{"compound": "BrNbP", "space_group": "P-6m2", "system": "biaxial ε_∥ = -0.75%, (0001) plane", "method": "PBE+D3(BJ)", "a-axis lattice constant [Å]": 3.238, "lattice constant c [Å]": 12.62, "crystal density [g/cm^3]": 5.907, "mean nearest-neighbor separation [Å]": 2.581, "smallest first-neighbour distance of phosphorus [Å]": 2.514, "d_max from P to its first coordination shell [Å]": 2.514}
{"compound": "KLiNb2O6", "space_group": "R32", "method": "GGA-PBEsol", "a-axis lattice constant [Å]": 5.477, "lattice constant c [Å]": 13.75, "crystal density [g/cm^3]": 4.574, "mean nearest-neighbor separation [Å]": 2.068, "smallest first-neighbour distance of niobium [Å]": 1.970, "d_max from Nb to its first coordination shell [Å]": 1.998}
{"compound": "Hf2N5W2", "space_group": "C2/m", "system": "biaxial ε_∥ = +4.5%, (001) plane", "method": "DFT-LDA", "a-axis lattice constant [Å]": 10.01, "cell parameter along the b axis [Å]": 4.422, "lattice constant c [Å]": 6.768, "crystal density [g/cm^3]": 12.57, "mean nearest-neighbor separation [Å]": 2.097, "smallest first-neighbour distance of nitrogen [Å]": 2.016}
{"compound": "AlGaInO6Sc", "space_group": "Cm", "system": "-1.5% [010] uniaxial strain", "method": "GGA-PBEsol", "a-axis lattice constant [Å]": 11.81, "cell parameter along the b axis [Å]": 3.055, "lattice constant c [Å]": 6.478, "crystal density [g/cm^3]": 5.229, "mean nearest-neighbor separation [Å]": 1.913, "smallest first-neighbour distance of oxygen [Å]": 1.792}
{"compound": "AsCo2S2Sb", "space_group": "P2_1", "system": "biaxial ε_∥ = -1.6%, (001) plane", "method": "GGA-PBE", "a-axis lattice constant [Å]": 5.624, "cell parameter along the b axis [Å]": 5.629, "lattice constant c [Å]": 5.761, "crystal density [g/cm^3]": 6.896, "mean nearest-neighbor separation [Å]": 2.309, "smallest first-neighbour distance of arsenic [Å]": 2.371}
{"compound": "GeO6SiSn", "space_group": "P2", "method": "GGA-PBE", "a-axis lattice constant [Å]": 5.423, "cell parameter along the b axis [Å]": 6.052, "lattice constant c [Å]": 5.546, "crystal density [g/cm^3]": 3.272, "mean nearest-neighbor separation [Å]": 1.712, "conventional unit-cell parameter β [deg]": 118.4}
{"compound": "Bi2Te3 (bismuth telluride)", "system": "atomically thin sheet", "method": "GGA-PBE", "a-axis lattice constant [Å]": 4.419, "mean nearest-neighbor separation [Å]": 3.119, "z_max − z_min of the atomic positions [Å]": 7.569, "smallest first-neighbour distance of bismuth [Å]": 3.078, "d_max from Bi to its first coordination shell [Å]": 3.280}
{"compound": "HfPtS2Se2", "space_group": "Pm", "method": "PBE+D3(BJ)", "a-axis lattice constant [Å]": 5.789, "cell parameter along the b axis [Å]": 3.651, "lattice constant c [Å]": 5.944, "crystal density [g/cm^3]": 7.873, "mean nearest-neighbor separation [Å]": 2.479, "conventional unit-cell parameter β [deg]": 90.86}
{"compound": "MoS2Te2W", "space_group": "P3m1", "system": "biaxial ε_∥ = -2%, (0001) plane", "method": "PBE+D3(BJ)", "a-axis lattice constant [Å]": 3.247, "lattice constant c [Å]": 26.02, "crystal density [g/cm^3]": 8.375, "mean nearest-neighbor separation [Å]": 2.531, "smallest first-neighbour distance of sulfur [Å]": 2.401, "d_max from S to its first coordination shell [Å]": 2.426}
{"compound": "BaSnHf2O6", "space_group": "Pmm2", "system": "-0.8% biaxial strain in the (001) plane", "method": "r²SCAN", "a-axis lattice constant [Å]": 4.111, "cell parameter along the b axis [Å]": 8.219, "lattice constant c [Å]": 4.194, "crystal density [g/cm^3]": 8.309, "mean nearest-neighbor separation [Å]": 2.144, "smallest first-neighbour distance of oxygen [Å]": 1.991}
{"compound": "Pt2GeSi", "space_group": "Pmc21", "method": "GGA-PBE", "a-axis lattice constant [Å]": 3.690, "cell parameter along the b axis [Å]": 6.102, "lattice constant c [Å]": 5.741, "crystal density [g/cm^3]": 12.61, "mean nearest-neighbor separation [Å]": 2.449, "smallest first-neighbour distance of silicon [Å]": 2.404}
{"compound": "C2N4Nb5Ta", "space_group": "C2/m", "system": "biaxial ε_∥ = -1.6%, (010) plane", "method": "r²SCAN", "a-axis lattice constant [Å]": 16.11, "cell parameter along the b axis [Å]": 3.163, "lattice constant c [Å]": 5.350, "crystal density [g/cm^3]": 9.371, "mean nearest-neighbor separation [Å]": 2.168, "smallest first-neighbour distance of carbon [Å]": 2.140}
{"compound": "Bi2Sn3", "space_group": "Pn-3m", "method": "GGA-PBEsol", "a-axis lattice constant [Å]": 7.203, "crystal density [g/cm^3]": 6.880, "mean nearest-neighbor separation [Å]": 3.119}
{"compound": "AuCrS2", "space_group": "R-3m", "method": "GGA-PBEsol", "a-axis lattice constant [Å]": 3.450, "lattice constant c [Å]": 21.29, "crystal density [g/cm^3]": 7.110, "mean nearest-neighbor separation [Å]": 2.309, "experimental value": "a = 3.502, c = 21.531 Å (powder X-ray diffraction)"}
{"compound": "AsCdGeN", "space_group": "P3m1", "system": "at p = 2 GPa", "method": "GGA-PBE", "a-axis lattice constant [Å]": 3.767, "lattice constant c [Å]": 6.364, "crystal density [g/cm^3]": 5.818, "mean nearest-neighbor separation [Å]": 2.102, "smallest first-neighbour distance of cadmium [Å]": 2.267, "d_max from Cd to its first coordination shell [Å]": 2.267}
{"compound": "ZrWC2", "space_group": "P-6m2", "system": "-2% biaxial strain in the (0001) plane", "method": "GGA-PBEsol", "a-axis lattice constant [Å]": 2.974, "lattice constant c [Å]": 5.824, "crystal density [g/cm^3]": 11.14, "mean nearest-neighbor separation [Å]": 2.211, "smallest first-neighbour distance of zirconium [Å]": 2.338, "d_max from Zr to its first coordination shell [Å]": 2.338}
{"compound": "Ge5PbSi4", "space_group": "I-4m2", "method": "r²SCAN", "a-axis lattice constant [Å]": 4.010, "lattice constant c [Å]": 28.69, "crystal density [g/cm^3]": 4.914, "mean nearest-neighbor separation [Å]": 2.442, "smallest first-neighbour distance of silicon [Å]": 2.410, "d_max from Si to its first coordination shell [Å]": 2.429}
{"compound": "CuInTb", "space_group": "P-62m", "method": "GGA-PBEsol", "a-axis lattice constant [Å]": 7.353, "lattice constant c [Å]": 3.927, "crystal density [g/cm^3]": 9.137, "mean nearest-neighbor separation [Å]": 2.810, "smallest first-neighbour distance of indium [Å]": 2.703, "d_max from In to its first coordination shell [Å]": 3.298}
{"compound": "Mn2FePtNi12", "space_group": "Pmmm", "system": "+1% biaxial strain in the (010) plane", "method": "GGA-PBEsol", "a-axis lattice constant [Å]": 3.551, "cell parameter along the b axis [Å]": 6.983, "lattice constant c [Å]": 7.153, "crystal density [g/cm^3]": 9.970, "mean nearest-neighbor separation [Å]": 2.471, "smallest first-neighbour distance of iron [Å]": 2.446}
{"compound": "AsNb3P3Ta", "space_group": "Pmm2", "method": "GGA-PBEsol", "a-axis lattice constant [Å]": 3.334, "cell parameter along the b axis [Å]": 3.359, "lattice constant c [Å]": 11.37, "crystal density [g/cm^3]": 8.182, "mean nearest-neighbor separation [Å]": 2.526, "smallest first-neighbour distance of tantalum [Å]": 2.521}
{"compound": "MgS4SeZn4", "space_group": "R3m", "system": "+1.5% [0001] uniaxial strain", "method": "GGA-PBE", "a-axis lattice constant [Å]": 3.901, "lattice constant c [Å]": 49.11, "crystal density [g/cm^3]": 3.796, "mean nearest-neighbor separation [Å]": 2.401, "smallest first-neighbour distance of magnesium [Å]": 2.489, "d_max from Mg to its first coordination shell [Å]": 2.506}
{"compound": "C5Ge", "space_group": "P3m1", "system": "biaxial ε_∥ = +2.4%, (0001) plane", "method": "GGA-PBEsol", "a-axis lattice constant [Å]": 2.833, "lattice constant c [Å]": 6.853, "crystal density [g/cm^3]": 4.625, "mean nearest-neighbor separation [Å]": 1.599, "smallest first-neighbour distance of carbon [Å]": 1.505, "d_max from C to its first coordination shell [Å]": 1.717}
{"compound": "Ga2SSe", "space_group": "P-3m1", "method": "PBE+D3(BJ)", "a-axis lattice constant [Å]": 3.680, "lattice constant c [Å]": 15.66, "crystal density [g/cm^3]": 4.528, "mean nearest-neighbor separation [Å]": 2.408}
{"compound": "SnO2 (tin dioxide)", "space_group": "C2", "system": "biaxial ε_∥ = -1%, (001) plane", "method": "GGA-PBEsol", "a-axis lattice constant [Å]": 8.610, "cell parameter along the b axis [Å]": 13.99, "lattice constant c [Å]": 5.788, "crystal density [g/cm^3]": 3.129, "mean nearest-neighbor separation [Å]": 1.948, "smallest first-neighbour distance of oxygen [Å]": 1.939, "experimental value": "unstrained SnO2 (P42/mnm): density = 6.95 g/cm³ (298 K)"}